At the GGA-PBEsol level, Mo in Fm-3m shows a volume per atom of 15.5 Å³/atom. As measured, Mo (Im-3m) has a volume of 15.58 Å³/atom (diffraction).
According to GGA-PBEsol, Zn3Ru2 in #213 has a volume per atom of 14.0 Å³/atom.
According to LDA, Al2PAs in P3m1 has a volume per atom of 21.1 Å³/atom.
According to GGA-PBEsol, GeSi3 in P3m1 (at 1.5 GPa) has a volume per atom of 20.3 Å³/atom.
At the PET-OMAD-S (machine-learned potential) level, high quartz (SiO2) (-3% axial strain in the [1-100] direction) shows a volume per atom of 13.7 Å³/atom. In experiments on unstrained SiO2 (P6222), the volume is 13.23 Å³/atom (diffraction).
At the TPSS level, MnNiP in #189 (biaxial ε∥ = +3%, (0001) plane) shows a volume per atom of 11.4 Å³/atom.
According to r²SCAN, Na4TiP2O9 in #67 has a volume per atom of 12.9 Å³/atom.
According to GGA-PBE, Sc2GaAl3N6 in #8 (biaxial ε∥ = +1%, (100) plane) has a volume per atom of 10.0 Å³/atom.